{"formula": "IrMo₃Ta₄", "sg": "Im3̄m, cubic", "xc": "PBEsol", "atomic volume [Å^3/atom]": 16.1}
{"formula": "gallium niobate", "sg": "Cmmm, orthorhombic", "xc": "r2SCAN", "atomic volume [Å^3/atom]": 10.9, "experiment": "GaNbO4 (C2): volume 12.59 Å³/atom (diffraction)"}
{"formula": "La3Cu2Si3", "sg": "Cmcm", "xc": "r2SCAN", "atomic volume [Å^3/atom]": 22.6}
{"formula": "LaCuAl3", "sg": "I4mm", "xc": "r2SCAN", "atomic volume [Å^3/atom]": 19.6}